DFT results

HSE06 run on HfTi3O8 (Immm) finished: computed energy band gap = 3.54 eV
PBEsol run on KLiBi2O6 (R32), -2% uniaxial strain along [1-100] finished: mean transverse strain ε_trans = 0.564 %
LDA run on tetrataenite (FeNi) finished: net magnetic moment μ = 1.48 μB/atom; vs observed: Fe0.5Ni0.5 (alloy, Fm-3m): saturation moment per atom 1.65 μB (magnetisation)
PBE run on antiperovskite ZnCNi3, ε_biax = +1% in the (001) plane (remark: doubtful) finished: lattice strain perpendicular to the (001) planes = -0.618 %
PBEsol run on double perovskite Ba2ScNbO6 (Fm-3m), +1.6% biaxial strain in the (001) plane, other dimensions held finished: ΔE vs. the undeformed cell = 7.613 meV per atom, average in-plane normal stress (+ tensile, − compressive) = 5.653 GPa
PBE run on AlGa2N3 (#156), ε_biax = +1% in the (0001) plane finished: V/N = 11.6 Å³/atom
SCAN run on GaScN2 (#12) finished: computed minimum vertical band gap = 1.907 eV
PBE run on MgZnGa4O8 (F-43m) (remark: doubtful: it includes the strain energy of another functional's geometry) finished: ΔEf = -1.93 eV/atom
LDA run on HgK2F4 (#139) finished: ΔEf = -2.32 eV/atom
PET-OMat-S (machine-learned potential) run on CdLa2Ba2O6 (#139) (remark: without LO-TO splitting) finished: highest-frequency Γ mode without LO–TO splitting = 720 1/cm
PBEsol run on GeS (#160) (remark: doubtful) finished: c-axis length = 9.471 Å, longest Ge bond length in the first coordination shell = 2.825 Å
r2SCAN run on Ag5AsBr2 (#166) finished: DOS within ~0.2 eV of EF = 0.158 states/eV per atom
r2SCAN+rVV10 run on AlIn2ScO6 (#187) (remark: doubtful) finished: harmonic average of the effective mass of holes over crystal directions = 2.501 mₑ
r2SCAN run on Ge3Si (#160) finished: V/N = 22.1 Å³/atom
rev-vdW-DF2 run on TlZr (#129) (remark: doubtful: it includes the strain energy of another functional's geometry) finished: ΔEf = 0.06 eV/atom
LDA run on TaBiSe4 (#187) finished: DOS within ~0.2 eV of EF = 0.718 states/eV per atom
PET-OMAD-S (machine-learned potential) run on Hf2BiKO6 (#38), ε_biax = +3% in the (001) plane finished: ΔE vs. the undeformed cell = 21.76 meV per atom, average in-plane normal stress (+ tensile, − compressive) = 8.068 GPa
PBE run on Al5Cu4Rh3 (#35) finished: DOS within ~0.4 eV of EF = 0.448 states/eV per atom
PET-OMAD-S+D3(BJ) (machine-learned potential) run on SbSI (Pnma), started as Pna21 finished: structural energy difference relative to the Pnma form = -0.09 meV per atom
PBEsol run on B27 TiSi, +2.4% strain applied along the [001] axis finished: DOS within ~0.2 eV of EF = 0.328 states/eV per atom, ΔE vs. the undeformed cell = 7.127 meV per atom, stress along the uniaxial loading direction (positive for tension) = 6.560 GPa
PBE+D3(BJ) run on Mo2VTaO11 (#160), using the TaNbMo2O11 cell parameters finished: computed minimum vertical band gap = 1.257 eV
PET-OMat-S (machine-learned potential) run on MnCdAsCl (#160) (remark: not the ground state) finished: incompressibility = 32 GPa
PET-MAD-S 1.6 (machine-learned potential) run on Ir3Ge7 (#229), +0.5% strain applied along the [001] axis finished: ΔE vs. the undeformed cell = 0.270 meV per atom, stress along the uniaxial loading direction (positive for tension) = 0.975 GPa
PBE run on Ti2NbTa3C6 (#6), ε_biax = +0.75% in the (001) plane finished: longest Nb bond length in the first coordination shell = 2.280 Å, lattice strain perpendicular to the (001) planes = -0.458 %